Computed values

| Compound | Space group | lab value | Functional | Result |
|---|---|---|---|---|
| Cs2NaMnI6 | P-3m1, no. 164 | - | r2SCAN+U+rVV10 | magnitude of ms(Mn) with SOC 4.43 Bohr magnetons; net spin moment μS from a spin-orbit calculation 4.08 μB per formula unit |
| Sr8PdIn2 | C2/m, no. 12 | - | r²SCAN | number of 4d electrons per palladium atom in filled states 9.7; band center ε_4d − EF of occupied Pd states -2.56 eV; number of 5s electrons per indium atom in filled states 1.7; band center ε_5s − EF of occupied In states -5.05 eV; number of 5p electrons per indium atom in filled states 3.7; band center ε_5p − EF of occupied In states -0.92 eV |
| Bi4As3S | Pm | - | r2SCAN+rVV10 | average Bader volume of Bi 27.0 Å^3; average Bader volume of As 27.2 Å^3; average Bader volume of S 26.3 Å^3 |
| Li3YI6 | C2, no. 5 | - | r2SCAN+rVV10 | B/G 1.59; speed of longitudinal sound waves 2.62 km/s; shear sound velocity 1.54 km/s; average elastic wave velocity vm 1.70 km/s; Debye temperature (ΘD) 158 K; minimum lattice thermal conductivity 0.31 W/mK |
| La4SbS3 | Pmmm | - | r2SCAN+rVV10 | number of 5d electrons per lanthanum atom in filled states 2.1; number of 4f electrons per lanthanum atom in filled states 0.2; band center ε_4f − EF of occupied La states -2.26 eV; number of 5s electrons per antimony atom in filled states 1.4; band center ε_5s − EF of occupied Sb states -9.34 eV; number of 5p electrons per antimony atom in filled states 3.6 |
| Zr2RuAg | P4/mmm, no. 123 | - | r²SCAN | number of 4d electrons per zirconium atom in filled states 3.0; band center ε_4d − EF of occupied Zr states -2.34 eV; number of 4d electrons per ruthenium atom in filled states 7.4; band center ε_4d − EF of occupied Ru states -2.86 eV; number of 4d electrons per silver atom in filled states 9.7; band center ε_4d − EF of occupied Ag states -5.38 eV |
| C32H26N2O12 | P-1, no. 2 | - | r2SCAN+rVV10 | number of 2p electrons per carbon atom in filled states 2.5; band center ε_2p − E_VBM of occupied C states -5.64 eV; number of 1s electrons per hydrogen atom in filled states 0.6; band center ε_1s − E_VBM of occupied H states -6.24 eV; number of 2p electrons per oxygen atom in filled states 4.4; band center ε_2p − E_VBM of occupied O states -4.65 eV |
| VNi4Pd3 | I4/mmm | - | r²SCAN | imaginary part of the interband dielectric function at 3 eV 12; imaginary part of the interband dielectric function at 5 eV 5.7 |
| CaPtAl | Pnma, no. 62 | - | r²SCAN | average Bader volume of Ca 13.2 Å^3; average Bader volume of Pt 36.3 Å^3; average Bader volume of Al 10.2 Å^3 |
| Ba5Ta2O9Cl2 | P63/mmc, no. 194 | - | r²SCAN | electron effective mass mn* (density of states) 0.78 m₀; effective density of states at the conduction band edge at 300 K 1.7e+19 per cm³; gap to the next-higher conduction band 0.00 eV; hole effective mass mh* 3.3 m₀; hole DOS mass mdh 3.7 m₀; effective density of states for holes at T = 300 K 1.8e+20 per cm³ |
| Sr2Sb2O2S3 | C2/m, no. 12 | Sr2Sb2O2S3 (P21/c): band gap 2.44 eV (powder, diffuse reflectance) | HSE06 | calculated VBM–CBM gap 1.64 eV |
| YSc2Mg5 | I4/mmm, no. 139 | - | r²SCAN | bulk modulus B0 46 GPa |
| RuIrS4 | P21/c, no. 14 | - | r²SCAN | Fermi-level density of states g(EF) in the presence of SOC 0.41 per eV per atom; cohesion energy calculated with SO coupling 4.57 eV/atom |
| NdOs4As12 | Im-3, no. 204 | - | r²SCAN | plasma energy 2.11 eV; rms band velocity at the Fermi level 2.46 ×10⁵ m/s; ρ0λ product 31.5 ×10⁻¹⁶ Ω m² |
| CuAl2S4 | I-42m, no. 121 | - | r²SCAN | formation enthalpy -0.93 eV/atom |
| Tb3CuGeSe7 | P63, no. 173 | - | r²SCAN | V/N 23.5 A^3/atom |